Q: What does PBEsol give for Hf₂FeLiO₆ (R3, no. 146) (cell parameters taken from LiFeTi₂O₆) (remark: without LO-TO splitting)?
A: The top zone-centre optical mode is 763 cm⁻¹.

Task: estimate the PBEsol result for CuAgCa₂P₂ (P6̄m2, no. 187) (remark: without LO-TO splitting).
Answer: top zone-centre optical mode 323 cm⁻¹

Task: estimate the r2SCAN result for Zn₃HfMg₂ (P4/mmm, no. 123) (remark: without LO-TO splitting).
Answer: top zone-centre optical mode 241 cm⁻¹

Q: What does PBEsol give for Mg₄Hg₂SeTe₅ (P3m1, no. 156) (remark: without LO-TO splitting)?
A: The top zone-centre optical mode is 293 cm⁻¹.

Q: What does r2SCAN give for Ru₂Mo₃Cr (R3̄m, no. 166) (-1.2% isotropic strain within the (112̄0) plane) (remark: without LO-TO splitting)?
A: The top zone-centre optical mode is 396 cm⁻¹.

Q: What does r2SCAN give for Rb2Sc2F4Br3Cl (I4mm) (-4.5% biaxial strain in the (001) plane, other dimensions held) (remark: without LO-TO splitting)?
A: The top zone-centre optical mode is 713 cm⁻¹.

Q: What does PBEsol give for ordered GaAs₀.₅Sb₀.₅ (P4̄m2, no. 115) (+2.25% isotropic strain within the (001) plane) (remark: without LO-TO splitting)?
A: The top zone-centre optical mode is 240 cm⁻¹.

Task: estimate the PBEsol result for V₂Ta₂CN₃ (P3m1, no. 156) (remark: without LO-TO splitting).
Answer: top zone-centre optical mode 713 cm⁻¹

Task: estimate the SOGGA result for wurtzite cadmium oxide (P6₃mc, no. 186) ([11̄00] axis strained uniaxially by +1%) (remark: without LO-TO splitting).
Answer: top zone-centre optical mode 425 cm⁻¹
In the lab, unstrained CdO (rocksalt, Fm-3m) shows a highest zone-centre phonon of 262 cm⁻¹ (infrared measurements).

Task: estimate the PBEsol result for Ga₂InBAs₄ (R3m, no. 160) (remark: without LO-TO splitting).
Answer: top zone-centre optical mode 613 cm⁻¹

Task: estimate the r2SCAN result for B2 PdMn (Pm3̄m, no. 221) (+2.4% isotropic strain within the (001) plane) (remark: not the ground state; without LO-TO splitting).
Answer: top zone-centre optical mode 203 cm⁻¹

Task: estimate the HSE06 result for Nb3Rh2Pt (P4/mmm) (remark: without LO-TO splitting).
Answer: top zone-centre optical mode 227 cm⁻¹

Q: What does r2SCAN give for Cd₃ZnBa (I4mm, no. 107) (remark: without LO-TO splitting)?
A: The top zone-centre optical mode is 129 cm⁻¹.

Q: What does r2SCAN give for TiSi₃O₈ (Pmmm, no. 47) (remark: without LO-TO splitting)?
A: The top zone-centre optical mode is 948 cm⁻¹.

Q: What does r2SCAN give for CuLaMgP₂ (P3m1, no. 156) (remark: without LO-TO splitting)?
A: The top zone-centre optical mode is 375 cm⁻¹.

Task: estimate the PET-OMAD-S (machine-learned potential) result for Zr₃MgN (Pmmm, no. 47) (-3.6% isotropic strain within the (100) plane) (remark: without LO-TO splitting).
Answer: top zone-centre optical mode 628 cm⁻¹

Q: What does PBEsol give for Pb2CdS3 (Cmcm) (remark: without LO-TO splitting)?
A: The top zone-centre optical mode is 256 cm⁻¹.

Task: estimate the r2SCAN result for vanadium diboride (VB₂) (R3̄m, no. 166) (remark: without LO-TO splitting).
Answer: top zone-centre optical mode 989 cm⁻¹

Q: What does SevenNet-0 (machine-learned potential) give for Sn₂InMgBa (I4̄m2, no. 119) (remark: without LO-TO splitting)?
A: The top zone-centre optical mode is 165 cm⁻¹.

Task: estimate the r²SCAN+D3(BJ) result for ordered Bi₂Te₁.₅S₁.₅ (Pmn2₁, no. 31) (+1.5% [010]/[100] shear strain) (remark: without LO-TO splitting).
Answer: top zone-centre optical mode 279 cm⁻¹

Task: estimate the PET-MAD-S 1.6 (machine-learned potential) result for Ca2AuN (R3m) (remark: without LO-TO splitting).
Answer: top zone-centre optical mode 397 cm⁻¹

Q: What does rVV10 give for PtCl₃I (C2/m, no. 12) (+2.4% isotropic strain within the (001) plane) (remark: without LO-TO splitting)?
A: The top zone-centre optical mode is 308 cm⁻¹.

Q: What does MACE-MPA-0 (machine-learned potential) give for Mn4Pt3Ni (P4/mmm) (remark: without LO-TO splitting)?
A: The top zone-centre optical mode is 251 cm⁻¹.

Task: estimate the PBEsol result for Cu2CdCl4 (P-42m) (remark: without LO-TO splitting).
Answer: top zone-centre optical mode 269 cm⁻¹

Task: estimate the r2SCAN result for CdCa₂SO₆ (R3̄, no. 148) (remark: without LO-TO splitting).
Answer: top zone-centre optical mode 764 cm⁻¹

Q: What does PBEsol give for Al₂GaAs₂Sb (Imm2, no. 44) (+1.2% isotropic strain within the (010) plane) (remark: without LO-TO splitting)?
A: The top zone-centre optical mode is 341 cm⁻¹.

Task: estimate the r2SCAN result for Ru₄Ca₂Sr₂SiGe₃ (I4mm, no. 107) (remark: without LO-TO splitting).
Answer: top zone-centre optical mode 368 cm⁻¹

Q: What does SevenNet-0 (machine-learned potential) give for GaAl₃S₄Te₂ (Cm, no. 8) (remark: without LO-TO splitting)?
A: The top zone-centre optical mode is 463 cm⁻¹.

Task: estimate the HISS result for Sn₂Se (P6₃/mmc, no. 194) (remark: without LO-TO splitting).
Answer: top zone-centre optical mode 144 cm⁻¹

Q: What does r2SCAN give for ordered Cd₀.₂Zn₀.₈Se (R3m, no. 160) (remark: without LO-TO splitting)?
A: The top zone-centre optical mode is 240 cm⁻¹.

Task: estimate the PBEsol result for ZnSrAsF (P4/nmm, no. 129) (remark: without LO-TO splitting).
Answer: top zone-centre optical mode 292 cm⁻¹

Q: What does rVV10 give for InBi₃Se₃Te₃ (R3m, no. 160) (remark: without LO-TO splitting)?
A: The top zone-centre optical mode is 154 cm⁻¹.